{"formula": "PbSnO2", "sg": "P4mm", "xc": "PBE+D3(BJ)", "theoretical band gap [eV]": 0.62}
{"formula": "Cr", "sg": "Im-3m, no. 229", "xc": "WC+SOC", "theoretical band gap [eV]": 0.00, "experiment": "band gap = 0 eV (bcc, a metal, no gap)"}
{"formula": "In4N3Cl3", "sg": "Cm", "case": "+1% biaxial strain in the (001) plane, other dimensions held", "xc": "DFT-PBE", "remark": "doubtful: the gap is so narrow that the bands may be crossed or inverted", "theoretical band gap [eV]": 0.06}
{"formula": "Ge2InGaS5", "sg": "P3m1, no. 156", "xc": "DFT-HSE06", "remark": "doubtful: the step to a band edge, which was taken from another method's bands, may not hold here", "theoretical band gap [eV]": 0.33}
{"formula": "AlB2N3", "sg": "R32, no. 155", "case": "pressure: 0.5 GPa", "xc": "DFT (LDA)", "theoretical band gap [eV]": 2.11}
{"formula": "TiSi2O6", "sg": "C222, no. 21", "case": "-2% (001) biaxial strain", "xc": "r2SCAN0", "theoretical band gap [eV]": 6.95}
{"formula": "fluorite-type SrCl2", "sg": "Fm-3m, no. 225", "xc": "GW (G₀W₀@PBE)", "theoretical band gap [eV]": 7.63, "experiment": "band gap = 7.5 eV (Cl K and L2)"}
{"formula": "ordered GaSb0.5As0.5", "sg": "P-4m2, no. 115", "xc": "DFT (LDA)", "remark": "doubtful: the gap is so narrow that the bands may be crossed or inverted", "theoretical band gap [eV]": 0.05, "experiment": "GaSb0.5As0.5 (alloy, F-43m): band gap = 0.81 eV"}
{"formula": "ordered Hg0.5Mg0.5Se", "sg": "P3m1, no. 156", "xc": "PBE0", "theoretical band gap [eV]": 1.85}
{"formula": "YAlN2", "sg": "R-3m, no. 166", "xc": "DFT-HSE06", "theoretical band gap [eV]": 1.79}
{"formula": "GaAlPSb", "sg": "R3m, no. 160", "xc": "rSCAN", "theoretical band gap [eV]": 0.00}
{"formula": "GeS", "case": "sheet, +1.5% biaxial strain in its plane", "xc": "LDA (VWN)", "theoretical band gap [eV]": 1.72}
{"formula": "ZnSiN2", "sg": "P3m1, no. 156", "case": "pressure: 6 GPa", "xc": "DFT-HSE06", "theoretical band gap [eV]": 2.02}
{"formula": "CoAg2Cu", "sg": "Ama2", "case": "-1% uniaxial strain along [010]", "xc": "DFT-PBEsol", "theoretical band gap [eV]": 0.00}
{"formula": "In3Ga4AlN8", "sg": "Pm, no. 6", "xc": "HSE06+D3(BJ)-ATM", "theoretical band gap [eV]": 1.70}
{"formula": "TiO2", "sg": "P21/c", "case": "on the lattice of HfO2", "xc": "DFT-PBEsol", "theoretical band gap [eV]": 2.50, "experiment": "unstrained TiO2 (phase not stated): band gap = 3.21 eV (approximate)"}
{"formula": "CdZn2O3", "sg": "Cm, no. 8", "case": "uniaxial strain ∥ [010]: +2%", "xc": "HSE06@PBE", "theoretical band gap [eV]": 1.75}
{"formula": "ordered Ga0.25Al0.75N", "sg": "P-43m, no. 215", "xc": "WC", "theoretical band gap [eV]": 3.36, "experiment": "Ga0.25Al0.75N (alloy, wurtzite, P63mc): band gap = 5.25 eV (film, 300 K, deep-UV photoluminescence)"}
{"formula": "TiNbAl4", "sg": "P2, no. 3", "xc": "DFT (LDA)", "theoretical band gap [eV]": 0.00}
{"formula": "CdSnO3", "sg": "R32, no. 155", "xc": "DFT-HSE06", "theoretical band gap [eV]": 2.07, "experiment": "CdSnO3 (Pnma): optical gap = 3.0 eV (at an unstated temperature)"}
{"formula": "Pb3ZrTi2O9", "sg": "P4mm, no. 99", "case": "uniaxial strain ∥ [001]: +0.8%", "xc": "PBE0", "theoretical band gap [eV]": 3.88}
{"formula": "ZrCl4", "sg": "P2/c, no. 13", "case": "uniaxial strain ∥ [100]: +2.4%", "xc": "DFT (LDA)", "theoretical band gap [eV]": 3.43}
{"formula": "GaAlN2", "sg": "P3m1", "case": "+2.4% biaxial strain in the (0001) plane, other dimensions held", "xc": "HSE06@PBE", "theoretical band gap [eV]": 3.76}
{"formula": "NaBiS2", "sg": "Fdd2, no. 43", "xc": "DFT-r2SCAN", "theoretical band gap [eV]": 1.50, "experiment": "NaBiS2 (alloy, Fm-3m): band gap = 1.4 eV (nanostructure, optical absorption)"}